Computed values

As measured, YB2 (P6/mmm) has a volume of 11.98 Å³/atom (diffraction). When AlB2-type yttrium diboride is calculated with PBEsol, the cell volume per atom is 11.8 Å³/atom.
Measurements on GeO2 (P3221) find a band gap of 6.6 eV (hexagonal, quartz type). When α-quartz germanium oxide (P3221, no. 154) is calculated with r2SCANh, the calculated smallest direct gap is 5.073 eV.
In experiments on unstrained SiC (21R, R3m), a = 3.073, c = 52.78 Å. In experiments on unstrained SiC (α, P63mc), the density is 3.2 g/cm³ (ceramic, sintered). When 21R-carborundum (-1.6% isotropic strain within the (0001) plane) is calculated with PBEsol, the unit cell dimension a is 3.031 Å, the unit-cell edge length c is 53.08 Å, the crystallographic density D_x is 3.310 g/cm3, the avg. NN distance r_NN is 1.864 Å, the min. C–1NN distance is 1.863 Å and the largest C–ligand distance in the first coordination shell is 1.890 Å.
We ran r2SCAN+D4 on CuPt-ordered In0.5Ga0.5Sb (remark: doubtful: it includes the strain energy of another functional's geometry) and found that its ΔE (vs. C222 phase) is -202.9 meV/atom.
When a 2D form of ordered Sn0.5Ge0.5Bi2Te4 (ΔL/L_0 = +3% along the in-plane direction orthogonal to a shortest lattice vector, other dimensions clamped) is calculated with HSE06@PBE, the E_vac − E_VBM is 5.26 eV.
When In2TeSe (R3m) is calculated with PBE+D3(BJ) (remark: without LO-TO splitting), the highest optical phonon frequency at Γ is 209 cm^-1.
When Zr5FeAs3 (P63/mcm) is calculated with PBE, the E_form is -0.81 eV atom⁻¹.
We ran PBE on bismuth iron aluminum oxide (Bi2FeAlO6) (P4/mmm, no. 123) and found that its density of states within about 0.2 eV of the Fermi energy is 0.323 states/eV per atom and its spin polarisation of the electronic states near the Fermi level is -58.29 %.
When beta-strontium disilicide (I41/amd, no. 141) is calculated with PBEsol, the density of states within about 0.2 eV of the Fermi energy is 0.273 states/eV per atom, the ħω_p (directional average) is 3.588 eV, the unscreened plasma energy in the basal plane is 3.905 eV, the ω_p ∥ c is 2.850 eV, the directionally averaged resistivity–mean free path product is 24.82 10⁻¹⁶ Ω m² and the basal-plane ρλ is 21.64 10⁻¹⁶ Ω m².
When ordered Hf0.25Zr0.5Ti0.25Se2 (Amm2, no. 38) is calculated with PBEsol (remark: doubtful: the gap is so narrow that the bands may be inverted), the electron band mass is 1.52 m0.
When titanium tantalum oxide (TiTaO4) (P-4m2, no. 115) is calculated with LDA, the E_form is -3.14 eV atom⁻¹.
When ruthenium cobalt silicide (RuCo3Si8) (C2/m, no. 12) (5 GPa) is calculated with GFN1-xTB (tight binding), the cell volume per atom is 14.0 Å³/atom.
Experiment gives CaTe (Fm-3m) a density of 4.33 g/cm³ (B1) and a = 6.348 Å (rock-salt). When rock-salt calcium monotelluride is calculated with PBE, the crystallographic density D_x is 4.253 g/cm3, the avg. NN distance r_NN is 3.199 Å, the unit cell dimension a is 6.398 Å and the mean distance between the calcium site and the 6 closest atoms is 3.199 Å.
Measurements on BaTiO3 (Pm-3m) find a = 4.005 Å (cubic perovskite, above 120 C) and a density of 6.02 g/cm³ (cubic). When cubic barium titanium oxide is calculated with PBE, the unit cell dimension a is 4.016 Å, the crystallographic density D_x is 5.978 g/cm3, the avg. NN distance r_NN is 2.174 Å, the min. Ti–1NN distance is 2.008 Å and the largest Ti–ligand distance in the first coordination shell is 2.008 Å.
We ran PET-OMAD-S+D3(BJ) (machine-learned potential) on ordered Ge1.5Si1.5N4 (Pm, no. 6) (uniaxial [001] strain of -3%, laterally clamped) and found that its strain energy per atom is 9.843 meV/atom and its applied uniaxial stress (σ > 0 for tension) is -9.041 GPa.
We ran PBEsol on ordered Mg2Cd0.5Zn0.5As2 (Pm, no. 6) and found that its min. optical phonon freq. at Γ (imag. as negative) is 37.63 cm^-1.